## B2 ZnLa
r²SCAN results
density: 6.408 g/cm³
mean distance to the nearest neighbour: 3.252 Å
lattice constant a: 3.755 Å
mean distance from the La site to its 8 nearest neighbours: 3.252 Å
experiment: a = 3.76 Å (diffraction)

## hcp cadmium (P63/mmc)
GGA-PBEsol results
resistivity from phonons at 300 K (in the basal plane): 8.954 μΩ cm
resistivity from phonons at 300 K (along c): 13.34 μΩ cm
electron-phonon coupling constant λ: 0.605
electrons' mean free path at 300 K: 12.50 nm
experiment: resistivity = 6.8 μΩ cm (in the basal plane, 298 K), resistivity = 7.73 μΩ cm (along c, near 273 K (temperature printed as 237 K)), electron–phonon coupling constant = 0.4 (empirical, from tunnelling, Tc and specific heat)

## hcp titanium
GGA-PBE results
resistivity times mean free path, ρλ (in the basal plane): 12.65 10⁻¹⁶ Ω m²
resistivity times mean free path, ρλ (along c): 10.17 10⁻¹⁶ Ω m²

## KO3Br (R3m), at 4.5 GPa
LDA results
volume: 13.7 Å³ per atom
experiment: KO3Br (R3m) at ambient pressure: volume = 16.95 Å³/atom (diffraction)